{"formula": "Pb2Mn2STe3", "sg": "C2/m", "xc": "r2SCAN meta-GGA", "remark": "not the ground state", "net magnetic moment [μB per atom]": 1.25}
{"formula": "tetragonal Fe3Pt4Si", "sg": "#139", "xc": "DFT (PBEsol)", "net magnetic moment [μB per atom]": 1.19}
{"formula": "corundum-type vanadium(III) oxide", "case": "+1% biaxial strain in the (11-20) plane, other dimensions held", "xc": "r2SCAN meta-GGA", "net magnetic moment [μB per atom]": 0.80}
{"formula": "monoclinic FeMnO3", "sg": "#11", "case": "at 12 GPa", "xc": "MGGAC", "net magnetic moment [μB per atom]": 1.40}
{"formula": "cubic MoMnRuZn", "sg": "#216", "case": "on the lattice of MoMnFeZn", "xc": "DFT (PBEsol)", "net magnetic moment [μB per atom]": 0.19}
{"formula": "tetragonal GdSc2ZnN", "sg": "#123", "case": "at 10 GPa", "xc": "LDA+U", "net magnetic moment [μB per atom]": 1.48}
{"formula": "orthorhombic IrF4 (iridium tetrafluoride)", "sg": "#43", "xc": "SCAN+rVV10", "net magnetic moment [μB per atom]": 0.20}
{"formula": "monoclinic Ag2Li2RhO4", "sg": "#12", "xc": "DFT (PBEsol)", "net magnetic moment [μB per atom]": 0.10}
{"formula": "tetragonal HfPdFeGa", "sg": "#119", "xc": "AM05", "net magnetic moment [μB per atom]": 0.00}
{"formula": "orthorhombic UFeS3", "sg": "#63", "case": "+1.6% uniaxial strain along [001]", "xc": "PBEsol+SOC", "net magnetic moment [μB per atom]": 0.35}
{"formula": "SmInTeSe", "sg": "R3m", "xc": "DFT (PBEsol)", "net magnetic moment [μB per atom]": 1.37}
{"formula": "FeCo3Pd", "sg": "P-1", "case": "+1.5% uniaxial strain along [010], other dimensions held", "xc": "r2SCAN meta-GGA", "net magnetic moment [μB per atom]": 1.74}
{"formula": "trigonal Pb3HfTiMnO9", "sg": "#156", "xc": "mTASK", "net magnetic moment [μB per atom]": 0.20}
{"formula": "monoclinic MnMoFe2As4", "sg": "#6", "xc": "HSE06 hybrid DFT", "net magnetic moment [μB per atom]": 1.13}
{"formula": "Ba2RuFeO6", "sg": "P4/mmm", "case": "P4/mmm order with 67% unlike pairs", "xc": "SOGGA", "remark": "doubtful: the result may owe much to the strain of another method's geometry", "net magnetic moment [μB per atom]": 0.47}
{"formula": "full-Heusler MnCo2Al", "measured": "saturation moment per atom 1.01 μB (L2_1 Heusler)", "xc": "DFT (PBEsol)", "net magnetic moment [μB per atom]": 1.00}
{"formula": "tetragonal MgMnCu2N", "sg": "#123", "xc": "HSEsol", "net magnetic moment [μB per atom]": 0.00}
{"formula": "orthorhombic BaCr2O5", "sg": "#59", "case": "+3% uniaxial strain along [001]", "xc": "DFT-LDA", "net magnetic moment [μB per atom]": 0.00}
{"formula": "tetragonal Mg4FeSTe4", "sg": "#82", "xc": "rVV10+SOC", "net magnetic moment [μB per atom]": 0.40}
{"formula": "monoclinic V3SnO8", "sg": "#3", "xc": "r2SCAN meta-GGA", "net magnetic moment [μB per atom]": 0.25}
{"formula": "orthorhombic CrRhNi2", "sg": "#22", "xc": "r2SCAN meta-GGA", "remark": "doubtful", "net magnetic moment [μB per atom]": 0.00}
{"formula": "cubic Ni3Si (trinickel silicide)", "sg": "#225", "case": "on the lattice of Mn3Si", "xc": "AM05+SOC", "net magnetic moment [μB per atom]": 0.00}
{"formula": "hexagonal MoFe7", "sg": "#187", "xc": "r2SCAN meta-GGA", "remark": "doubtful: it relaxed to a cell whose proportions differ from the given one's by over 8%", "net magnetic moment [μB per atom]": 2.17}
{"formula": "L12 CoPt3", "case": "-1% uniaxial strain along [001]", "measured": "unstrained Co0.25Pt0.75 (Pm-3m): saturation moment per atom 0.61 μB", "xc": "r2SCAN meta-GGA", "net magnetic moment [μB per atom]": 0.76}
{"formula": "hexagonal MnCoGe", "sg": "#194", "measured": "saturation moment per atom 0.92 μB (Ni2In type)", "xc": "DFT-LDA", "net magnetic moment [μB per atom]": 1.02}
{"formula": "CoCu", "sg": "Pm-3m", "xc": "AM05", "net magnetic moment [μB per atom]": 0.73}
{"formula": "orthorhombic Ba2VO3H", "sg": "#71", "case": "at 3 GPa", "xc": "r²SCAN+rVV10", "net magnetic moment [μB per atom]": 0.00}
{"formula": "tetragonal Ba2CoOsO6", "sg": "#123", "case": "P4/mmm order with 33% unlike pairs", "xc": "PBEsol+SOC", "net magnetic moment [μB per atom]": 0.30}
{"formula": "rhombohedral CdFeC2O6", "sg": "#148", "case": "spins ferromagnetic", "xc": "DFT (PBEsol)", "net magnetic moment [μB per atom]": 0.40}
{"formula": "cubic CoCu3", "sg": "#221", "case": "spins parallel", "xc": "r2SCAN meta-GGA", "net magnetic moment [μB per atom]": 0.43}
{"formula": "tetragonal HfFe4Al8", "sg": "#139", "case": "at 5 GPa", "xc": "DFT (PBEsol)", "net magnetic moment [μB per atom]": 0.34}
{"formula": "UGa3", "sg": "Pm-3m", "xc": "HSE06 hybrid DFT", "net magnetic moment [μB per atom]": 0.00}